First-principles data

crystal; symmetry; case; functional; remark; volume [Å3/atom]; measured
Mg2Hg4SeS5; Cm; -; GGA-PBEsol; doubtful: it relaxed to a cell whose proportions differ from the given one's by over 8%; 24.9; -
TiAg3; I4/mmm; -; r²SCAN; -; 17.0; -
TiTeSe2S2; P-1; -; LDA; -; 22.0; -
MgCd2Zn2O5; R3m; -; r²SCAN; -; 13.5; -
Cd2ZnS2Te; P3m1; -; GGA-PBEsol; -; 25.7; -
BeZn4Se2Te3; Cm; under 2 GPa; HSE; -; 24.3; -
hexagonal cadmium sulfide; -; +1% axial strain in the [0001] direction; r2SCAN+D3(BJ)-ATM; -; 25.2; unstrained CdS (P63mc): volume 25.12 Å³/atom (diffraction)
GeZrSnO6; Cm; -; BEEF-vdW; -; 12.7; -
BeZn3SeTe2S; Pmm2; -; r²SCAN; -; 23.2; -
LuScS2BrCl; Pmm2; -; rVV10; -; 25.7; -
K3SbTe4; I-43m; -; r²SCAN; -; 39.3; -
CsMg4PAs2; P4/mmm; under 1.5 GPa; HSE; -; 25.2; -
Ga6AlAsSb6; Imm2; -; HISS; -; 27.5; -
Mg2PtPd; I4/mmm; -; PET-MAD-S 1.6 (machine-learned potential); doubtful: it relaxed to a cell whose proportions differ from the given one's by over 8%; 15.6; -
SrCaPtCu; F-43m; -; GGA-PBEsol; -; 22.5; -
Cs2SnCl4Br2; C2/m; -; vdW-DF2; -; 34.5; -
CdZn3Se2Te2; Pm; -; BEEF-vdW; -; 28.7; -
Cu2GaAlO4; P-3m1; under 12 GPa; r²SCAN; -; 9.8; -
MnNiO2; Cmmm; -; HSE; doubtful; 10.1; -
WNi3; Pm-3m; -; MACE-MPA-0 (machine-learned potential); -; 12.0; -
CaMnSi2O6; R-3; -3% axial strain in the [11-20] direction; rigid-ion Morse (force field); -; 12.2; unstrained CaMnSi2O6 (C2/c): volume 11.65 Å³/atom (diffraction)
LaSc2NC2; P-3m1; -; HISS; -; 14.5; -
LaAuO2; R-3m; -; r²SCAN; -; 19.4; -
Hf4AlSnC2; P-6m2; -; GGA-PBEsol; -; 16.6; -